DFT results

BaPt3Se4 [Pm-3n], no spin by r²SCAN => volume 22.6 Å³ per atom
K3As2Br9 [P-3m1] by r2SCAN+rVV10 => energy of formation -1.13 eV per atom
BAsS3 [P213] by HSE => computed least direct gap 3.35 eV
AgKSe [P4/nmm] by HSEsol => computed least direct gap 1.30 eV, density 4.96 g/cm³, energy above competing phases 14 meV/atom [measured: density = 4.84 g/cm³ (PbFCl type, X-ray density, X-ray diffraction)]
Cl4O3 [P-1] by r2SCAN+D4 => volume 21.3 Å³ per atom
Na2Si2O5 [C2] by HSE => computed band gap 5.77 eV
HfMnP [P-62m] by r²SCAN => energy of formation -1.00 eV per atom
NbLaRa2O6 [C2/m] by r2SCANh => computed band gap 4.34 eV
Cu2SO4 [Fddd] by r2SCAN+rVV10 => volume 12.1 Å³ per atom
NbPbS3 [P2] by r²SCAN => volume 23.9 Å³ per atom
OH2SeCl4 [P1] by r2SCAN+D4 => volume 21.0 Å³ per atom
CuPt2Li [P63/mmc] by r²SCAN => shear modulus 68 GPa, Young's modulus 178 GPa
SnThPo [P4/nmm] by r2SCAN+rVV10 => volume 30.9 Å³ per atom
CdMnVO4 [Imma] by r2SCAN+U => density 5.53 g/cm³, energy above competing phases 19 meV/atom
InPt4Sm [F-43m] by r²SCAN (remark: 4f moments left out) => net moment 0.00 μB per atom
Co4KO8 [P21/m] by HSE => computed least direct gap 1.59 eV, density 5.33 g/cm³
ZnLaNTe [Pna21], gap: HSE06, wavelength: 589, thickness: 500 by r2SCAN with independent particles and HSE06's gap, at long wavelengths => long-wave refractive index by independent particles 2.69, long-wave birefringence by independent particles 0.130
PaOF3 [Cc] by r2SCAN+rVV10 => energy of formation -4.02 eV per atom
NbI3Br [C2/m] by r2SCAN+D4 => energy of formation -0.71 eV per atom
GaBeLu [P63/mmc] by r²SCAN => shear modulus 75.9 GPa, Young's modulus 178 GPa
BeSrNBr [Cmce] by r²SCAN => net moment 0.00 μB per atom
BiRhGd [P63mc] by r²SCAN => energy of formation -0.76 eV per atom
RbAlS2O8 [P-3m1] by r2SCAN0 => energy of formation -2.08 eV per atom
Os7Lu5Ge6 [Amm2] by r²SCAN => density 14.50 g/cm³, energy above competing phases 104 meV/atom, cohesive energy 6.08 eV/atom, states at Fermi level 0.41 per eV per atom
CsAgAs2O6 [P1] by r²SCAN => density 4.50 g/cm³, energy above competing phases 48 meV/atom, cohesive energy 3.93 eV/atom
K3LuBr6 [R-3c] by HSE => computed least direct gap 5.93 eV
BeB2C2 [Pmmn] by GGA-PBE => computed least direct gap 0.74 eV
Ti3N4 [P63/m] by GGA-PBE => density 3.38 g/cm³, cohesive energy 6.59 eV/atom
In3Pt3Mg2Nd [Amm2] by the Hubbard-I limit (on PBEsol, with multiplets scaled to measurement) => f ion's valence in the Hubbard-I limit 3, energy to bring an electron from the filled bands into the f shell, in the Hubbard-I limit 2.3 eV
ordered Ba0.45Sr0.55O [R-3m] by r²SCAN => energy of formation -2.85 eV per atom
cristobalite-like GeSe2 [I-42d] by r2SCAN+rVV10 => density 4.73 g/cm³, energy above competing phases -34 meV/atom, cohesive energy 3.46 eV/atom [measured: GeSe2 (orthorhombic): density = 4.345 g/cm³; GeSe2 (phase not stated): cohesive energy = 3.14 eV per atom (heats of formation)]
AuNa2 [I4/mcm] by r2SCAN+rVV10 => volume 24.5 Å³ per atom [measured: volume = 25.31 Å³/atom (diffraction)]